DFT results

Li<sub>6</sub>Rb<sub>5</sub>B<sub>11</sub>O<sub>22</sub> [C2] by PBE0 → calculated minimum direct band gap 6.94 eV
1T-PtS<sub>2</sub> by revPBE (remark: it relaxed far from the starting structure; the highest of several in any direction) → longitudinal optical phonon frequency at the Γ point 314 cm-1
Bi<sub>12</sub>SiO<sub>20</sub> [I23] by DFT-PBEsol → ΔH<sub>f</sub> -1.41 eV/atom
Bi<sub>2</sub>SrO<sub>6</sub> [P-31m] by DFT-PBEsol → cell volume per atom 16.0 A^3/atom; vs expt.: volume 15.77 Å³/atom (diffraction)
alpha-Co [P6<sub>3</sub>/mmc] by PBEsol, at 300 K with vibrations, on the crystal relaxed again in that → cell volume per atom 10.5 A^3/atom; vs expt.: volume 11.08 Å³/atom (diffraction)
rock salt EuTe by r2SCAN0 → shear modulus (isotropic average) 24.3 GPa, effective isotropic Young modulus Y 59.7 GPa, Poisson coefficient ν in the isotropic approximation 0.228, elastic tensor component C<sub>11</sub> 90.1 GPa, elastic tensor component C<sub>12</sub> 9.7 GPa, elastic tensor component C<sub>13</sub> 9.7 GPa; vs expt.: C11 93.6 GPa (77.6 K), C12 6.7 GPa (77.6 K)
Nb<sub>2</sub>CAs MAX phase [P6<sub>3</sub>/mmc] by r2SCAN+rVV10 → elastic tensor component C<sub>33</sub> 379 GPa, elastic tensor component C<sub>44</sub> 176 GPa, elastic tensor component C<sub>66</sub> 117 GPa
β-brass (ZnCu) [Pm-3m] by r2SCAN+D3 → longitudinal sound velocity 4.81 km/s, transverse sound speed c<sub>T</sub> 2.23 km/s, Debye temperature θ<sub>D</sub> 293 K; vs expt.: Debye temperature 288 K (from elastic constants, low-temperature elastic constants)
ZnEu<sub>2</sub>Ge<sub>2</sub>OS<sub>6</sub> [P-42<sub>1</sub>m], at the r²SCAN equilibrium geometry by LC-ωPBE → calculated E<sub>gap</sub> 7.02 eV; vs expt.: band gap 2.35 eV (powder, diffuse reflectance)
Li2ZnGe [F-43m] by optB86b-vdW → calculated minimum direct band gap 0.40 eV
PdK<sub>2</sub>Se<sub>10</sub> [Pbam] by vdW-DF2 → calculated E<sub>gap</sub> 0.67 eV
La<sub>3</sub>Si<sub>2</sub> [P4/mbm] by MS2 → ΔH<sub>f</sub> -0.61 eV/atom
rock-salt SrS [Fm-3m] by DFT-PBEsol → ω<sub>TO</sub>(Γ) 184 cm-1; vs expt.: zone-centre TO phonon 194 cm⁻¹ (NaCl type)
CdP<sub>4</sub> [P2<sub>1</sub>/c] by HSEsol → ΔH<sub>f</sub> -0.12 eV/atom
zircon-type YAsO<sub>4</sub> by SCAN → cell parameter a 7.057 Å, c lattice constant 6.289 Å; vs expt.: a = 7.044, c = 6.248 Å (zircon)
Rh<sub>2</sub>S<sub>3</sub> [Pbcn] by HSE06+D3 → calculated minimum direct band gap 1.17 eV; vs expt.: band gap 0.8 eV (300 K, thermal activation)